Calculated properties

compound & space group & system & theory & remark & result & experimental value \\
\hline
Hf₂ZrCo₂Si₃ & Cmcm, #63 & - & r2SCAN & - & lattice parameter a 3.808 Å; length of lattice vector b 9.936 Å; lattice parameter c 12.79 Å & - \\
TaCo₄Al₃(100) & I4/mmm, #139 & film 4.1 angstroms in thickness & r2SCAN & - & net magnetic moment μ 0.5 μ_B/atom & - \\
YNi₂Ge & - & (10-10) slab, ≈10-Å-thick layer with the outermost Ni substituted by Au, indices in the ordered crystal's lattice basis & r2SCAN & - & average DOS within approximately ±0.2 eV of the Fermi level 0.594 states/eV per atom & - \\
VS & P-6m2 & neutral V vacancy, 36-atom cell, S-rich & rVV10 & doubtful: it includes the strain energy of another functional's geometry & E_f -1.4 eV & - \\
LiZrNiIn & F-43m, #216 & neutral In antisite on the Ni site, 32-atom supercell & r2SCAN & doubtful: the moment doesn't fit the electron count, so bands are partly filled on this k-mesh & net spin magnetisation per cell 1.717 μ_B; maximum spin magnetic moment on a single atom 0.165 μ_B & - \\
Sr₂VN₃(001) & C2/c, #15 & film 18.3 angstroms in thickness & r2SCAN & - & ionization potential 4.0 eV & - \\
Au2AgCuIn & R3m & (11-20) surface, 7.4 Å film & HSE06 & doubtful & average DOS within approximately ±0.2 eV of the Fermi level 0.286 states/eV per atom & - \\
Sr₆Ca₆SnSi₅ & P-6, #174 & - & CAM-B3LYP & doubtful: it includes the strain energy of another functional's geometry & ΔH_mix relative to SrCaSn (P-62m) and SrCaSi (P-62m) -0.408 meV atom⁻¹ & - \\
Co₃Zn(110) & P4/mmm, #123 & film 7.1 angstroms in thickness & PBEsol & - & WF 4.8 eV & - \\
hexagonal MnCoGe & P63/mmc & Au substituting for Co, 1 in 12 & PBEsol & - & average DOS within approximately ±0.4 eV of the Fermi level 0.772 states/eV per atom; degree of spin polarisation around EF -12.31 %; maximum spin magnetic moment on a single atom 2.728 μ_B & - \\
W₂Ni₃IrCo₂ & Pm, #6 & - & PBEsol & - & volume per atom 12 Å3/atom & - \\
wolframite-type MgWO4 & P2/c & La substituting for W, 1 in 8 & PBEsol & doubtful: two programs disagree under PBEsol & substitution energy 5.3 eV & - \\
UPt3 & P63/mmc & - & SevenNet-0 (machine-learned potential) & - & volume per atom 18 Å3/atom & volume 17.62 Å³/atom (diffraction) \\
Al₄ZrTi₂O₁₂ & R-3, #148 & - & SevenNet-l3i5 (machine-learned potential) & - & θD^el 768.5 K & - \\
YPdAs(11-20) & P6₃mc, #186 & film 8.6 angstroms in thickness & TASK & - & theoretical smallest valence-to-conduction band gap at the same k-point 0.782 eV & - \\
GaAl₄AsSb₄(100) & Imm2, #44 & film 4.3 angstroms in thickness & PBEsol & - & ionization potential 5.2 eV & - \\